Simulation summary

When CrV<sub>2</sub>MoO<sub>6</sub> (R3) is calculated with r2SCAN+U shifted to the HSE06 gap, the refractive index at 589 nm (E ⊥ c) is 2.61 and the refractive index for 589 nm light polarised parallel to the c-axis is 2.68.

When TlMn3S6 (P-3m1) is calculated with r2SCAN+rVV10, the total spin magnetic moment with spin-orbit coupling is 9.57 μB per formula unit.

When Ni<sub>2</sub>Ge (P-1) is calculated with r2SCAN, the principal EFG component V<sub>zz</sub> at the Ge site is -8.17 ×10²¹ V/m², the EFG asymmetry parameter η at the Ge site is 0.35, the magnitude of the Ge quadrupole coupling constant is 38.7 MHz and the frequency of the uppermost Ge NQR line is 6.39 MHz.

When Rb3Cd2Cl2F5 (I4/mmm) is calculated with r2SCAN, the conduction-band effective mass is 0.50 m_e.

We ran r2SCAN shifted to the HSE06 gap on Ag5AuF4 (Cm) and found that its n<sub>∞</sub> is 2.37, its electronic contribution to the dielectric constant is 5.64, its index of refraction at 589 nm is 2.71, its birefringence in the long-wavelength limit is 0.206, its 589 nm birefringence is 0.316 and its E<sub>onset</sub> (direct absorption, α = 1/μm) is 2.16 eV.

When Ta<sub>4</sub>NiGa (I422) is calculated with r2SCAN, the incompressibility is 215 GPa.

We ran r2SCAN on Y4Rh2Zn5 (P2/m) and found that its reflectivity (450 nm) is 53 %, its reflectivity (550 nm) is 60 %, its reflectivity (633 nm) is 63 % and its reflectivity (650 nm) is 64 %.

When Y2MgNi4Ge3 (P-4m2) is calculated with r2SCAN, the average volume per atom is 16.1 Å^3/atom.

When NbCoRuGa (F-43m) is calculated with r2SCAN, the NN Co–Ga separation is 2.63 Å, the NN Nb–Co separation is 2.63 Å and the NN Ru–Ga separation is 2.63 Å.

When Ca2Pt7AlP3 (I-4m2) is calculated with r2SCAN, the volume-normalized absorption cross section of a small nanosphere in water (400–700 nm) is 17 μm²/μm³ and the volume-normalized absorption cross section of a small nanosphere in water (700–1350 nm) is 4.0 μm²/μm³.

When WMoRhIr (Pmmm) is calculated with r2SCAN, the C11 is 470 GPa, the C12 is 217 GPa, the C13 is 289 GPa, the C22 is 559 GPa, the C23 is 212 GPa and the C33 is 466 GPa.

We ran r2SCAN shifted to the HSE06 gap on TlAc(SeO<sub>4</sub>)<sub>2</sub> (C2/m) and found that its refractive index at 589 nm in a direction 14° from the a axis is 1.75, its refractive index along the b axis at 589 nm is 1.77 and its principal refractive index at 589 nm (axis inclined 11° to c) is 1.82.

We ran r2SCAN on Hf<sub>2</sub>TiN<sub>3</sub> (I4/mmm) and found that its C11 is 516 GPa, its C12 is 216 GPa, its C13 is 124 GPa, its C33 is 529 GPa, its C44 is 131 GPa and its C66 is 237 GPa.

When Pd<sub>6</sub>Zn<sub>5</sub>In (Cmmm) is calculated with r2SCAN, the Pd 4d partial density of states at the Fermi level per eV per Pd atom is 0.14, the Zn 3d partial density of states at the Fermi level per eV per Zn atom is 0.006, the In 5s partial density of states at the Fermi level per eV per In atom is 0.062 and the In 5p partial density of states at the Fermi level per eV per In atom is 0.50.

When HfTi<sub>4</sub>Fe<sub>5</sub> (P4/mmm) is calculated with r2SCAN, the interband imaginary permittivity ε″ at 0.5 eV is 21, the interband imaginary permittivity ε″ at 0.75 eV is 21, the interband imaginary permittivity ε″ at 1 eV is 19, the interband imaginary permittivity ε″ at 1.25 eV is 18, the interband imaginary permittivity ε″ at 1.5 eV is 21 and the interband imaginary permittivity ε″ at 2 eV is 37.

We ran r2SCAN on SrMg<sub>3</sub>Pt (P2<sub>1</sub>/m) and found that its C11 is 65.6 GPa, its C12 is 16.9 GPa, its C13 is 27.7 GPa, its C22 is 59.7 GPa, its C23 is 28.6 GPa and its C33 is 75.6 GPa.

When MnPd<sub>14</sub>Ge (Amm2) is calculated with r2SCAN, the calculated energy band gap is 0.00 eV.

We ran HSE06 on BiTaO<sub>4</sub> (Pnc2) and found that its calculated minimum direct band gap is 4.62 eV, its bandgap calculated with spin–orbit coupling (SOC) is 3.95 eV and its calculated E<sub>g</sub>^dir (with SOC) is 4.00 eV. In experiments on BiTaO4 (P-1), the band gap is 3.06 eV (powder, UV-vis diffuse reflectance).

We ran r2SCAN on Ca3Pd4Ga2 (C2/m) and found that its interband imaginary permittivity ε″ at 0.5 eV is 64, its interband imaginary permittivity ε″ at 0.75 eV is 45, its interband imaginary permittivity ε″ at 1 eV is 32, its interband imaginary permittivity ε″ at 1.25 eV is 17, its interband imaginary permittivity ε″ at 1.5 eV is 11 and its interband imaginary permittivity ε″ at 2 eV is 7.1.

When C<sub>6</sub>H<sub>12</sub>O (Pc) is calculated with r2SCAN + SOC, the spin splitting ΔE<sub>VB</sub> is 0.00 meV and the conduction-band spin splitting Δ<sub>c</sub> is 0.00 meV.

When NaLiHfCl<sub>6</sub> (P-31c) is calculated with r2SCAN+rVV10, the E<sub>coh</sub> with spin-orbit coupling is 4.05 eV per atom.

When the Mössbauer signal from 119Sn nuclei in CoNiSn<sub>6</sub> (C2/m) is calculated with r2SCAN, the ⟨δ⟩ relative to CaSnO<sub>3</sub> or SnO<sub>2</sub> is 2.13 mm/s.

We ran r2SCAN on Pd<sub>3</sub>CuZn<sub>4</sub> (P4/mmm) and found that its volume-normalized absorption cross section of a small nanosphere in water (400–700 nm) is 28 μm²/μm³ and its volume-normalized absorption cross section of a small nanosphere in water (700–1350 nm) is 3.0 μm²/μm³.

When Sc5Bi4 (I4/m) is calculated with r2SCAN+rVV10, the magnetic moment per atom is 0.06 μ_B/atom.

We ran r2SCAN+U on Ca2MnNb2O8 (C2/c) and found that its Bader volume averaged over Ca sites is 11.5 Å³, its Bader volume averaged over Mn sites is 10.4 Å³, its Bader volume averaged over Nb sites is 9.6 Å³ and its Bader volume averaged over O sites is 13.9 Å³.

When C<sub>16</sub>H<sub>18</sub>N<sub>2</sub>O<sub>3</sub>S (P-1) is calculated with r2SCAN+rVV10, the N 2p electron count per atom (filled states) is 3.1, the centre of gravity of the occupied N 2p states with respect to the top of the valence band is -4.84 eV, the S 3p electron count per atom (filled states) is 3.9 and the centre of gravity of the occupied S 3p states with respect to the top of the valence band is -2.73 eV.

When ZrCo2Ga3 (P6/mmm) is calculated with r2SCAN, the interband imaginary permittivity ε″ at 3 eV is 12 and the interband imaginary permittivity ε″ at 5 eV is 12.

We ran r2SCAN on Y<sub>5</sub>CuAl<sub>4</sub> (P4/mmm) and found that its Drude plasma frequency is 2.95 eV, its rms band velocity at the Fermi level is 3.33 ×10⁵ m/s, its electrical resistivity times electron MFP is 23.7 ×10⁻¹⁶ Ω m², its plasma frequency along the direction where it is lowest is 2.23 eV, its maximum plasma frequency is 3.25 eV and its product of resistivity and electron mean free path along the most favourable axis is 19.3 ×10⁻¹⁶ Ω m².

When GdMo5O8 (P21/c) is calculated with r2SCAN+U, the separation of the two highest valence bands in the VBM spin channel is 0.13 eV.

We ran r2SCAN on Sr₂Pd₆ZnB (R3̄m) and found that its G is 37.4 GPa, its Young's modulus E is 99.4 GPa, its Poisson's ratio is 0.33, its theoretical density is 7.98 g/cm3, its bulk modulus −V(∂P/∂V) is 98.0 GPa and its A<sub>U</sub> is 0.56.

When Cs<sub>2</sub>YbF<sub>5</sub> (C2/m) is calculated with r2SCAN, the Cs 5p electron count per atom (filled states) is 5.9, the centre of gravity of the occupied Cs 5p states with respect to the top of the valence band is -6.24 eV, the Yb 5d electron count per atom (filled states) is 1.0, the centre of gravity of the occupied Yb 5d states with respect to the top of the valence band is -3.65 eV, the Yb 4f electron count per atom (filled states) is 13 and the centre of gravity of the occupied Yb 4f states with respect to the top of the valence band is -1.12 eV.

When TiRu3O8 (Immm) is calculated with r2SCAN, the C44 is 35.6 GPa, the C55 is 113 GPa and the C66 is 121 GPa.